DFT results

crystal & space group & system & observed & theory & remark & result \\
\hline
IrTaTi$_2$ & Ama2, no. 40 & - & - & PET-MAD-S 1.6 (machine-learned potential) & - & E$_{form}$ -0.6 eV per atom \\
LaTa2Si2C & P4/mmm & - & - & rVV10 & - & density of electronic states g(E) within roughly 0.2 eV on either side of the Fermi level 0.572 states/eV per atom \\
W2VSe4Te2 & P3m1 & - & - & rVV10 & - & density of electronic states g(E) within roughly 0.2 eV on either side of the Fermi level 0.236 states/eV per atom; spin polarization ratio near the Fermi energy -12.75 %; maximum local spin moment 0.828 μ_B \\
CuGa$_{12}$Nb$_8$Ni$_3$ & R-3m, no. 166 & cell parameters taken from Nb$_8$CuNi$_3$Al$_{12}$ & - & BEEF-vdW & - & density of electronic states g(E) within roughly 0.4 eV on either side of the Fermi level 0.497 states/eV per atom \\
montroydite (HgO) & Pnma, no. 62 & - & - & optB88-vdW & - & theoretical smallest valence-to-conduction band gap at the same k-point 1.472 eV \\
Co$_3$FeIn$_4$Ti$_8$ & P1, no. 1 & at a pressure of 4 GPa & - & DFT-LDA & - & density of electronic states g(E) within roughly 0.4 eV on either side of the Fermi level 0.895 states/eV per atom \\
TiRuSi & Pnma & +2% uniaxial strain along [010] & unstrained TiRuSi (Ima2): volume 14.16 Å³/atom (diffraction) & r²SCAN & - & cell volume per atom 15 Å3/atom \\
Al$_4$CoPt$_5$ & P4/mmm, no. 123 & - & - & vdW-DF-C09 & - & density of electronic states g(E) within roughly 0.2 eV on either side of the Fermi level 0.724 states/eV per atom; spin polarization ratio near the Fermi energy -45.22 %; maximum local spin moment 1.772 μ_B \\
BaBi2PdO5 & P4/mbm & - & - & HSE & - & theoretical band gap 2.6 eV \\
CrMnV$_8$ & C2/m, no. 12 & - & - & MACE-MPA-0 (machine-learned potential) & without LO-TO splitting & ω$_{max}$(Γ) 297 cm^-1 \\
Cu$_2$O$_4$Sc$_2$Te$_2$Y & I4/mmm, no. 139 & cell parameters taken from YCu$_2$Bi$_2$Te$_2$O$_4$ & - & rev-vdW-DF2 & - & theoretical band gap 0.0 eV \\
AgCaPdSi$_2$ & I-4m2, no. 119 & - & - & r²SCAN & - & density of electronic states g(E) within roughly 0.2 eV on either side of the Fermi level 0.406 states/eV per atom \\
AgLaSrZn & Cm, no. 8 & - & - & r2SCAN+SOC & - & density of electronic states g(E) within roughly 0.4 eV on either side of the Fermi level 0.863 states/eV per atom \\
Br$_2$HK & I4/mcm, no. 140 & - & - & rSCAN & - & cell volume per atom 28 Å3/atom \\
Al$_8$Cu & I4/mmm, no. 139 & -1% (001) biaxial strain & - & HSEsol & - & cell volume per atom 15 Å3/atom \\
Sn$_4$Te$_{10}$V & P-3m1, no. 164 & uniaxial strain ε = -1% along [11-20] & - & HISS & - & magnetic moment 0.1 μB per atom \\
B$_2$In$_2$PSb$_3$ & P-4m2, no. 115 & - & - & N12 & - & c$_{33}$ 119.4 GPa; c$_{44}$ 40.19 GPa; VRH Poisson's ratio 0.291; Vickers hardness H$_V$ from an empirical formula 5.203 GPa; isotropic aggregate V$_P$ 4.486 km s⁻¹; transverse acoustic velocity v$_T$ in polycrystalline form 2.434 km s⁻¹ \\
F$_4$ORe & C2/c, no. 15 & - & - & HSE & - & maximum local spin moment 0.458 μ_B \\
C$_{10}$H$_{22}$Cl$_4$Se$_2$Sn & C2/c, no. 15 & at a pressure of 2 GPa & - & HSE06+D3 & - & theoretical smallest valence-to-conduction band gap at the same k-point 4.018 eV \\
CrB-type YSi & Cmcm & +1.5% shear strain between [001] and [010] & - & AM05 & - & density of electronic states g(E) within roughly 0.2 eV on either side of the Fermi level 0.542 states/eV per atom; average v$_F$ 4.240 10⁵ m/s \\
Zr2WMo & P4mm & - & - & r²SCAN & - & theoretical density 10.06 g/cm3; mean nearest-neighbour (NN) spacing 2.814 angstrom; unit-cell edge length a 3.225 angstrom; lattice parameter c 7.335 angstrom; average distance from the Zr site to its 13 nearest neighbors 3.124 angstrom \\
NbRe$_4$Ta$_2$ & C2/m, no. 12 & - & - & r²SCAN & - & Debye temperature (elastic) 379.4 K \\
AlAs$_6$BGa$_4$ & P3m1, no. 156 & +1% (11-20) biaxial strain & - & GGA-PBEsol & - & theoretical band gap 0.0 eV \\
YbMn2Ge2 & I4/mmm & +1.6% biaxial strain in the (001) plane, other dimensions held & unstrained YbMn2Ge2 (I4/mmm): ordered moment 3.03 μB (powder, for Mn, 10 K, neutron diffraction) & r²SCAN & not the ground state; 4f moments left out & density of electronic states g(E) within roughly 0.2 eV on either side of the Fermi level 0.369 states/eV per atom; spin polarization ratio near the Fermi energy 4.95 %; maximum local spin moment 3.884 μ_B; E(ε) − E(0) 4.087 meV per atom; ⟨σ$_∥$⟩ (tension positive) 2.338 GPa \\